First-principles data

Ta3N5 in Cmcm
functional: LAK
remark: without LO-TO splitting
ω_max(Γ): 897 cm⁻¹
lab value: Ta3N5 (orthorhombic Ta3N5, Cmcm): highest zone-centre phonon = 910 cm⁻¹ (film, 300 K, Raman spectroscopy)

Fe₂Ge₃ in P4̄c2
functional: r2SCAN meta-GGA
formation energy: 0.10 eV atom⁻¹